DFT results

Calculations on LiCd$_2$Br$_2$Cl$_3$ [No. 156] with a fit to the RPA's screening (on r2SCAN's bands) yield an inverse screening length of 1.24 Å⁻¹.
Calculations on mackinawite (FeS) [No. 129] with HSE06 yield a calculated energy gap of 1.83 eV. Measurements on FeS (phase not stated) find a band gap of 0.1 eV.
With PBEsol, we obtain for Li$_2$PtAu [No. 123] a formation energy of -0.50 eV atom⁻¹.
With r2SCAN, we obtain for TlSe-type KInS$_2$ a formation energy of -1.14 eV atom⁻¹.
With phonons alone in r2SCAN, at 300 K, we obtain for Sc$_2$BeZn [No. 225] an electronic mean free path ℓ at T = 300 K calculated with r²SCAN of 4.7 nm.
Calculations on LuSi [No. 63] with r2SCAN yield a smallest principal plasma frequency of 2.49 eV, a maximum directional plasma frequency ω$_p$,max of 6.22 eV, a √⟨v_F²⟩ of 5.76 10⁵ m/s, a ρλ figure of merit of 16.0 10⁻¹⁶ Ω m², a best-axis resistivity scaling figure of merit ρ$_0$ × λ of 7.5 10⁻¹⁶ Ω m² and a ρλ figure of merit along the least favorable axis of 45.9 10⁻¹⁶ Ω m².
With r2SCAN, we obtain for Na$_2$HfF$_6$ [No. 14] a V/N of 13.2 Å³ per atom.
Calculations on SnF2 [Ama2] with DD-r2SCANH with spin-orbit coupling yield a calculated energy gap of 6.48 eV.
With r2SCAN, we obtain for InNbO$_3$ [No. 160] an effective hole mass m$_h$* along the direction of largest mass of 0.55 m_e, a minimum interband spacing to the next-higher band over near-edge electron states of 0.00 eV, an energy separation between the CBM and the opposite-spin conduction band edge of 0.00 eV, a magnitude of the exchange splitting of the valence band edge of 0.00 eV and an average effective mass of the heavier carrier of 1.74 m_e.
With vdW-DF-cx, we obtain for KBaTeBr [No. 160] a formation energy of -1.74 eV atom⁻¹.
With r2SCAN+D4, we obtain for gamma-NH$_4$I a crystallographic density D$_x$ of 2.96 g/cm^3 and a formation energy with respect to competing phases of -92 meV per atom. When NH4I (Fm-3m) is measured, the density is 2.51 g/cm³ (298 K).
Calculations on LiV3N4 [Cmmm] with r2SCAN yield a V/N of 8.5 Å³ per atom.
With r2SCAN, we obtain for LiAlMo$_2$O$_8$ [No. 164] (remark: without LO-TO splitting) a highest Γ-point phonon frequency of 1004 cm-1.
With r2SCAN, we obtain for NaSnP [No. 186] a conduction-band effective mass of 0.31 m_e.
Calculations on LaRu$_2$B$_2$ [No. 70] with r2SCAN yield an ω$_{max}$(Γ) without LO-TO splitting of 728 cm-1, a min. optical phonon freq. of 80 cm-1 and a frequency of La vibrating in phase with its periodic images of 102 cm-1.
Calculations on FeAlO$_3$ [No. 161] with r2SCAN+U yield a maximum local magnetic moment of 3.92 μB, a saturation magnetisation μ_0M_s of 0.00 T and an energy of the lowest non-ferromagnetic order relative to the ferromagnetic state of -138 meV per magnetic atom. In experiments on FeAlO3 (orthorhombic, Pna21), the saturation moment per atom is 0.08 μB (powder, approximate, spontaneous magnetization per Fe).
Calculations on CaGaGeH [No. 156] with r2SCAN with spin-orbit coupling yield a split-off energy Δ$_0$ at the VBM in r²SCAN of 0.186 eV, a VB-edge spin splitting Δ$_v$ from r2SCAN of 0.000 meV, an α$_R$ (VBM, r2SCAN) of 0.01 eV Å, a r2SCAN spin splitting at the conduction band minimum of 4 meV and a valley splitting energy at the top of the valence band with the r2SCAN meta-GGA of 0.000 meV.
With isotropic Eliashberg theory in PBEsol, we obtain for La4Ac [R-3m] an isotropic Eliashberg T$_c$ of 12.5 K.
Calculations on SrHg(SCN)$_4$ [No. 23] (gap: HSE06, wavelength: 589, thickness: 500) with r2SCAN with independent particles and HSE06's gap, at long wavelengths yield an independent-particle refractive index in the long-wavelength limit of 1.93 and an independent-particle birefringence Δn in the long-wavelength limit of 0.519.
Calculations on Na$_2$ZnGeO$_4$ [No. 7] with r2SCAN yield a DOS effective mass of electrons m$_{de}$ of 0.38 m_e, a minimum directional electron effective mass of 0.37 m_e, a m*$_e$ along the heaviest axis of 0.40 m_e, a splitting between the lowest and next conduction bands at the conduction band minimum of 3.55 eV, a valence-band DOS effective mass of 11.05 m_e and a hole effective mass in the lightest direction of 5.44 m_e.
With a calculation of effective masses (r2SCAN on HSE06's structure, without spin-orbit coupling), we obtain for MgBe2P2 [P-3m1] a hole effective mass in the lightest direction of 0.50 m_e, an effective hole mass m$_h$* along the direction of largest mass of 1.36 m_e, an energy separation between the highest and second-highest valence bands at the VBM k-point of 0.00 eV, a minimum interband spacing to the next-higher band over near-edge electron states of 4.57 eV and a minimum VB1–VB2 splitting over states near the VBM of 0.00 eV.
Calculations on Ag2CuAsS4 [Pc] with r2SCAN yield a magnetization M of 0.00 μB per atom.
With r2SCAN+rVV10, we obtain for Y$_4$CdBr$_{12}$ [No. 12] a formation energy of -1.94 eV atom⁻¹.
With r2SCAN, we obtain for Y2Ru2Te [R-3m] a lowest zone-centre optical mode frequency of 82 cm-1 and an ω$_{max}$(Γ) without LO-TO splitting of 191 cm-1.
With r2SCAN, we obtain for CaLaPt2Sb2 [P-3m1] a magnetization M of 0.00 μB per atom.
Calculations on KSn$_2$Br$_5$ [No. 140] with r2SCAN+rVV10 yield a magnetization M of 0.00 μB per atom.
Calculations on alpha-ThSiO$_4$ with PET-MAD, quasi-harmonic to first order (on a structure that the potential relaxed and DFT didn't) yield an average linear thermal expansion coefficient at 300 K (machine-learning potential) of 2.2 ppm/K, a mean α$_L$ (ML potential, 300–1000 K) of 3.2 ppm/K, a MLIP-predicted mode-averaged Gruneisen parameter at T = 300 K of 0.47, an axial thermal expansivity along a at T = 300 K using a machine-learned force field of 0.5 ppm/K, a linear thermal expansion coefficient along the b axis at 300 K from a machine-learned potential of 0.5 ppm/K and a thermal expansion coefficient along the c axis at 300 K from a machine-learned potential of 5.4 ppm/K. Measurements on ThSiO4 (I41/amd) find a linear thermal expansion coefficient of 2.5 10⁻⁶/K (zircon structure, 298 to 773 K), a linear thermal expansion coefficient of 2.5 10⁻⁶/K (in the basal plane, 298 to 773 K, quoted from Subbarao) and a linear thermal expansion coefficient of 5.3 10⁻⁶/K (along c, 298 to 773 K, quoted from Subbarao).
Calculations on TlFeSe2 [C2/m] with r2SCAN yield a DOS effective mass of electrons m$_{de}$ of 6.59 m_e, a minimum directional electron effective mass of 3.25 m_e, a m*$_e$ along the heaviest axis of 7.04 m_e, a splitting between the lowest and next conduction bands at the conduction band minimum of 0.07 eV, a valence-band DOS effective mass of 2.43 m_e and a hole effective mass in the lightest direction of 0.93 m_e.
Calculations on YNb$_4$TcRu$_4$ [No. 83] with linear response in r2SCAN yield an EPC constant λ of 0.75.
With HSE06, we obtain for Cs$_2$InNbS$_4$ [No. 121] a calculated lowest direct bandgap of 2.48 eV.
Calculations on MgAl$_4$S$_7$ [No. 173] with a learned potential, on a structure that the potential relaxed and DFT didn't yield an equilibrium volume V$_0$ from ML force field relaxation only (no DFT relaxation) of 20.51 Å³ per atom, a MLIP formation energy (MLIP-relaxed structure, no DFT relaxation) of -1.243 eV atom⁻¹ and a MLIP energy above competing phases (MLIP-relaxed structure, no DFT relaxation) of 166 meV per atom.
Calculations on Ba$_4$Sb$_2$O [No. 63] with r2SCAN yield a DOS effective mass of electrons m$_{de}$ of 0.30 m_e, a minimum directional electron effective mass of 0.20 m_e, a m*$_e$ along the heaviest axis of 0.85 m_e, a splitting between the lowest and next conduction bands at the conduction band minimum of 0.53 eV, a valence-band DOS effective mass of 1.05 m_e and a hole effective mass in the lightest direction of 0.27 m_e.